Formula  Symmetry  Case  Functional  Remark  Result  experiment
2H delafossite CuAlO2  -  Pb_Al defect, 12.5% Pb doping  r2SCAN meta-GGA  -  lattice parameter a 2.949 Å; unit-cell parameter c 11.37 Å; mean dopant–neighbour distance over the 6 closest atoms 2.197 Å; relative change in volume per atom 8.154 %  -
ZrGa2-type TiAl2  -  Ag_Ti defect, 12.5% Ag doping  r2SCAN meta-GGA  -  lattice parameter a 3.937 Å; b-axis lattice constant 12.06 Å; unit-cell parameter c 3.996 Å; mean dopant–neighbour distance over the 12 closest atoms 2.841 Å; relative change in volume per atom 0.607 %  -
Ca2TeCl2  P-3m1, no. 164  -  r2SCAN meta-GGA  -  lattice parameter a 4.491 Å; unit-cell parameter c 8.083 Å  -
Ru  -  Mn_Ru defect, substitution level 1/36  r2SCAN meta-GGA  -  lattice parameter a 2.697 Å; unit-cell parameter c 4.260 Å; mean dopant–neighbour distance over the 12 closest atoms 2.645 Å; relative change in volume per atom -0.557 %  -
ThOSe  P4/nmm, no. 129  -  DFT (PBEsol)  -  lattice parameter a 3.999 Å; unit-cell parameter c 6.992 Å; ρ 9.711 g/cm³; mean nearest-neighbour distance 2.625 Å; average bond length from Th to its 4 closest atoms 2.395 Å  a = 4.018, c = 7.02 Å (single crystal, 100 K, single-crystal X-ray diffraction), density = 9.49 g/cm³ (PbFCl type, X-ray density, X-ray diffraction)
B11 TiAu  -  Li_Ti defect, substitution level 1/16  r2SCAN meta-GGA  -  lattice parameter a 3.339 Å; unit-cell parameter c 6.033 Å; mean dopant–neighbour distance over the 14 closest atoms 2.978 Å; relative change in volume per atom -0.094 %  -
ZnWO4  P2/c, no. 13  -  HSE06 hybrid DFT  -  lattice parameter a 4.704 Å; b-axis lattice constant 5.747 Å; unit-cell parameter c 4.928 Å; ρ 7.809 g/cm³; mean nearest-neighbour distance 1.870 Å; average bond length from Zn to its 6 closest atoms 2.124 Å  a = 4.684, b = 5.71, c = 4.922 Å (monoclinic wolframite, powder, diffraction, on the paper's own axes), density = 7.872 g/cm³ (sanmartinite, X-ray density)
ZrZn3  P6_3/mmc, no. 194  -  r2SCAN meta-GGA  -  lattice parameter a 5.857 Å; unit-cell parameter c 4.311 Å  -
In3GaSe4  P-1  -  rVV10  -  lattice parameter a 4.053 Å; b-axis lattice constant 7.038 Å; unit-cell parameter c 17.07 Å  -
Ti3NbC2N2  Pm, no. 6  -  r2SCAN meta-GGA  -  lattice parameter a 6.121 Å; b-axis lattice constant 4.322 Å; unit-cell parameter c 6.851 Å  -
Sc5In3N8  Cmmm  -  r2SCAN meta-GGA  -  lattice parameter a 6.437 Å; b-axis lattice constant 9.164 Å; unit-cell parameter c 6.442 Å  -
SrMnP  P4/nmm, no. 129  Fe_Mn defect, substitution level 1/8  r2SCAN meta-GGA  doubtful  lattice parameter a 3.832 Å; unit-cell parameter c 9.434 Å; mean dopant–neighbour distance over the 4 closest atoms 2.295 Å; relative change in volume per atom 2.390 %  -